Formula, Space group, Case, Functional, Remark, Result, observed
strontium bismuth hafnium oxide SrBi2HfO6, R3, P = 4 GPa, r2SCAN meta-GGA, doubtful: two programs disagree under PBEsol, c 14.57 Å, -
calcium technetium oxide CaTc2O8, P-3m1, -, r2SCAN+D3(BJ), doubtful, c 4.993 Å, -
hcp Au, P63/mmc, -1% uniaxial strain along [11-20], r2SCAN meta-GGA, "doubtful: the k-mesh, or the interpolation on it, may be too coarse", c 4.885 Å; mean transverse normal strain 0.354 %, "unstrained Au (P63/mmc): a = 2.9, c = 4.88 Å (diffraction)"
Al7PAs4Sb2, R3m, -, r2SCAN meta-GGA, doubtful: two programs disagree under PBEsol, c 70.37 Å, -
ordered Mg0.4Hg0.4Zn0.2S, R3m, biaxially strained by -0.75% in the (11-20) plane, HSE06 hybrid DFT, -, c 49.21 Å; volumetric mass density 4.826 g/cm³; mean nearest-neighbor separation 2.445 Å; shortest Mg nearest-neighbour distance 2.439 Å; maximum first-shell bond length around magnesium 2.454 Å; (11-20) out-of-plane strain 0.723 %, -
titanium nickel silicide TiNiSi4, P4/mmm, biaxially strained by -0.8% in the (100) plane, r2SCAN meta-GGA, -, c 6.849 Å; volumetric mass density 4.204 g/cm³; mean nearest-neighbor separation 2.377 Å; shortest Ni nearest-neighbour distance 2.328 Å; maximum first-shell bond length around nickel 2.334 Å; (100) out-of-plane strain 0.545 %, -
barium manganese gallium germanide BaMnGa2Ge, P4/mmm, biaxially strained by +1.2% in the (100) plane, r2SCAN meta-GGA, -, c 4.693 Å; volumetric mass density 6.314 g/cm³; mean nearest-neighbor separation 2.557 Å; shortest Ba nearest-neighbour distance 3.330 Å; maximum first-shell bond length around barium 3.366 Å; (100) out-of-plane strain -0.230 %, -
CsBrF2, R-3m, -, HSE06 hybrid DFT, doubtful: two programs disagree under PBEsol, c 18.47 Å, -
calcium nitride, P-3m1, biaxially strained by -2.4% in the (10-10) plane, HSE06 hybrid DFT, -, c 6.472 Å; volumetric mass density 2.894 g/cm³; mean nearest-neighbor separation 2.397 Å; shortest Ca nearest-neighbour distance 2.333 Å; maximum first-shell bond length around calcium 2.918 Å; (10-10) out-of-plane strain 3.752 %, "unstrained Ca3N2 (cubic, Ia-3): density 2.54 g/cm³"
beryllium zinc oxide BeZnO2, I-42d, biaxially strained by +1.5% in the (100) plane, r2SCAN meta-GGA, -, c 8.051 Å; volumetric mass density 4.834 g/cm³; mean nearest-neighbor separation 1.746 Å; shortest Be nearest-neighbour distance 1.666 Å; maximum first-shell bond length around beryllium 1.675 Å; (100) out-of-plane strain -1.602 %, -
sodium silver gallium sulfide NaAgGa2S4, I-4, -, HSE06 hybrid DFT, doubtful: two programs disagree under PBEsol, c 10.06 Å, -
NaCuHgSnSe4, I-4, biaxially strained by +2.4% in the (110) plane, r2SCAN meta-GGA, -, c 13.03 Å; volumetric mass density 5.314 g/cm³; mean nearest-neighbor separation 2.548 Å; shortest Hg nearest-neighbour distance 2.725 Å; maximum first-shell bond length around mercury 2.735 Å; (110) out-of-plane strain -1.910 %, -
RbSrCO3F, P-6m2, biaxially strained by +1% in the (10-10) plane, r2SCAN meta-GGA, -, c 4.842 Å; volumetric mass density 3.553 g/cm³; mean nearest-neighbor separation 1.854 Å; shortest F nearest-neighbour distance 2.421 Å; maximum first-shell bond length around fluorine 2.421 Å; (10-10) out-of-plane strain -0.622 %, "unstrained RbSrCO3F (P-6m2): a = 5.3, c = 4.79 Å"
barium lanthanum tantalum oxide Ba2LaTaO6, R-3, biaxially strained by +1.2% in the (10-10) plane, HSE06 hybrid DFT, -, c 14.97 Å; volumetric mass density 7.053 g/cm³; mean nearest-neighbor separation 2.184 Å; shortest Ba nearest-neighbour distance 2.720 Å; maximum first-shell bond length around barium 2.796 Å; (10-10) out-of-plane strain -1.417 %, -
BaHfV2O8, P-3m1, -1% biaxial strain in the (10-10) plane, r2SCAN meta-GGA, -, c 7.219 Å; volumetric mass density 4.606 g/cm³; mean nearest-neighbor separation 1.815 Å; shortest Ba nearest-neighbour distance 2.803 Å; maximum first-shell bond length around barium 2.815 Å; (10-10) out-of-plane strain 0.846 %, -
BaB2PbO6, R-3, biaxially strained by +1% in the (10-10) plane, r2SCAN meta-GGA, -, c 18.38 Å; volumetric mass density 5.529 g/cm³; mean nearest-neighbor separation 1.590 Å; shortest Ba nearest-neighbour distance 2.710 Å; maximum first-shell bond length around barium 2.724 Å; (10-10) out-of-plane strain -0.868 %, -
cesium silver rhodium chloride Cs2AgRhCl6, P-3m1, biaxially strained by +2% in the (10-10) plane, r2SCAN meta-GGA, -, c 6.678 Å; volumetric mass density 3.753 g/cm³; mean nearest-neighbor separation 2.656 Å; shortest Cs nearest-neighbour distance 3.599 Å; maximum first-shell bond length around cesium 3.682 Å; (10-10) out-of-plane strain -0.696 %, -
CsCl2, I4/mmm, -1.5% uniaxial strain along [100], r2SCAN meta-GGA, -, c 20.75 Å; volumetric mass density 2.879 g/cm³; mean nearest-neighbor separation 2.792 Å; shortest Cl nearest-neighbour distance 2.173 Å; maximum first-shell bond length around chlorine 2.751 Å; mean transverse normal strain 0.432 %, -
Rb2Ag2SeTe, P-6m2, -3% biaxial strain in the (10-10) plane, HSE06 hybrid DFT, -, c 9.912 Å; volumetric mass density 5.226 g/cm³; mean nearest-neighbor separation 2.988 Å; shortest Se nearest-neighbour distance 2.689 Å; maximum first-shell bond length around selenium 2.744 Å; (10-10) out-of-plane strain 1.812 %, -
H2AsPZrO6, P3m1, -, HSE06+D3, doubtful: two programs disagree under rVV10, c 5.500 Å, -
molybdenum(III) oxide, R-3c, +1% strain applied along the [11-20] axis, r2SCAN meta-GGA, -, c 16.75 Å; volumetric mass density 7.588 g/cm³; mean nearest-neighbor separation 2.048 Å; shortest O nearest-neighbour distance 2.048 Å; maximum first-shell bond length around oxygen 2.131 Å, -
NbWSiC3, P3m1, biaxially strained by -0.8% in the (10-10) plane, r2SCAN meta-GGA, -, c 8.403 Å; volumetric mass density 7.683 g/cm³; mean nearest-neighbor separation 1.969 Å; shortest Nb nearest-neighbour distance 2.048 Å; maximum first-shell bond length around niobium 2.080 Å; (10-10) out-of-plane strain 0.581 %, -
ordered Mg0.75Zn0.25O, R-3m, +1.6% strain applied along the [1-100] axis, r2SCAN meta-GGA, -, c 29.11 Å; volumetric mass density 4.441 g/cm³; mean nearest-neighbor separation 2.098 Å; shortest Zn nearest-neighbour distance 2.128 Å; maximum first-shell bond length around zinc 2.168 Å; mean transverse normal strain -0.327 %, -
trigonal barium disilicide, P-3m1, biaxially strained by -0.75% in the (10-10) plane, r2SCAN meta-GGA, -, c 5.338 Å; volumetric mass density 4.234 g/cm³; mean nearest-neighbor separation 2.721 Å; shortest Ba nearest-neighbour distance 3.302 Å; maximum first-shell bond length around barium 3.307 Å; (10-10) out-of-plane strain 0.501 %, "BaSi2 (high-pressure form, EuGe2 type, P-3m1): density 4.26 g/cm³; unstrained BaSi2 (P-3m1): a = 4.065, c = 5.347 Å (polycrystal, powder XRD)"